DFT results

At the SCAN level, 1T-TiS2 (P-3m1) shows a volume of 20 Å³ per atom. Experiment gives it a volume of 18.96 Å³/atom (diffraction).
According to optB86b-vdW, thallium selenide iodide (P4/mnc, no. 128) has a volume of 37 Å³ per atom. When Tl6SeI4 (P4/mnc) is measured, the volume is 37.04 Å³/atom (diffraction).
According to optB86b-vdW, CsCl-type LaAg (Pm-3m, no. 221) has a volume of 27 Å³ per atom. Experimentally, it has a volume of 26.58 Å³/atom (diffraction).
At the RPBE level, indium monoiodide (Cmcm, no. 63) (remark: it relaxed far from the starting structure) shows a volume of 59 Å³ per atom. In experiments on it, the volume is 37.20 Å³/atom (diffraction).
At the HSE06 level, chromium(III) bromide (R-3, no. 148) shows a volume of 31 Å³ per atom. Experimentally, it has a volume of 25.74 Å³/atom (diffraction).
According to r2SCAN, AlB2-type niobium diboride (P6/mmm, no. 191) has a volume of 9 Å³ per atom.
At the PBE0 level, orthorhombic dibarium silicate (Pnma, no. 62) shows a volume of 16 Å³ per atom. In the lab, it shows a volume of 15.84 Å³/atom (diffraction).
According to r2SCAN0, Eu1 Li1 P1 Se4 (Ama2, no. 40) has a volume of 26 Å³ per atom.
According to MS2, delta-yttrium(II) hydride has a volume of 12 Å³ per atom. Experiment gives it a volume of 12.02 Å³/atom (diffraction).
According to MS2, otavite (CdCO3) (R-3c) has a volume of 12 Å³ per atom. When CdCO3 (R-3c) is measured, the volume is 11.39 Å³/atom (diffraction).